Computed values

- ilmenite-type lithium metaarsenate in R-3: DFT (PBE) formation energy -1.58 eV/atom
- RuTe2 in Pa-3: PET-OMat-S (machine-learned potential) volume 22.4 Å³/atom [observed: volume 21.75 Å³/atom (diffraction)]
- Sr-Pd-Cd-Ga compound SrPdCdGa₂ in P4/nmm: DFT (PBE) (remark: doubtful) density of states within about 0.2 eV of the Fermi level 0.494 states/eV per atom
- Hf₃Sb (hafnium antimonide) in P6₃/mmc, (0001) face, 10.3 Å thin film: PBE+rVV10L (remark: doubtful: it includes the strain energy of another functional's geometry) surface energy 1.36 J/m2
- (0001)-oriented quartz-type germanium oxide surface, 5.6 Å thin film: DFT (PBE) ionization potential 7.98 eV
- RbKCu₂O₄ (rubidium potassium copper oxide) in Amm2, (010) face, 7.0 Å thin film: PW91 electron affinity 3.56 eV
- NaBiSeS in I41md: SevenNet-l3i5 (machine-learned potential) formation energy -0.71 eV/atom
- HfZr in R-3m, (10-10) surface, 5.4 Å film: DFT (PBEsol) mean distance to the nearest neighbour 2.938 Å, distance between the film's outermost nuclei 4.106 Å, shortest distance between two atoms 2.915 Å
- (110)-oriented CsCl-type PtAl surface, 6.6 Å thin film: DFT (PBE) density of states within about 0.2 eV of the Fermi level 0.383 states/eV per atom
- PdAu2 in Cmcm, (001) surface, 4.1 Å film: DFT-LDA (remark: doubtful) density of states within about 0.2 eV of the Fermi level 0.494 states/eV per atom
- Cr in Im-3m: DFT-LDA density of states within about 0.2 eV of the Fermi level 0.688 states/eV per atom, mean Fermi velocity 5.430 10⁵ m/s
- (100)-oriented ordered In₀.₄Al₀.₆As surface in Imm2, 8.3 Å thin film: DFT (PBEsol) ionization potential 5.24 eV
- Ta₂NbN₃ (tantalum niobium nitride) in Imm2: MACE-MPA-0 (machine-learned potential) volume 11.4 Å³/atom
- TiVCo₂Si₂ (titanium vanadium cobalt silicide) in Pmn2₁, neutral Ti antisite on the vanadium site (Ti_V), 24-atom supercell, referenced to the pure elements: r2SCAN meta-GGA formation energy -0.69 eV
- ScInAlAs₃ (scandium indium aluminum arsenide) in P3m1, neutral native In interstitial (Inᵢ), periodic cell with 24 atoms: r2SCAN meta-GGA density of states within about 0.4 eV of the Fermi level 0.265 states/eV per atom
- LaYGeI₂ in R3m: MACE-MPA-0+D3(BJ) (machine-learned potential) elastic constant C44 11.37 GPa, Poisson's ratio (Hill average) 0.300